First-principles data

Within DFT (PBE), a sheet of WS2 is found to have an electron affinity of 3.78 eV. cadmium thiochromite thiospinel (-0.5% biaxial strain in the (001) plane) was studied in PET-OMat-S (machine-learned potential) (remark: without LO-TO splitting), where its highest-frequency Γ mode without LO–TO splitting equals 372 cm⁻¹. In experiments on unstrained CdCr2S4 (cubic spinel, Fd-3m), the highest zone-centre phonon is 396 cm⁻¹ (single crystal, Raman scattering).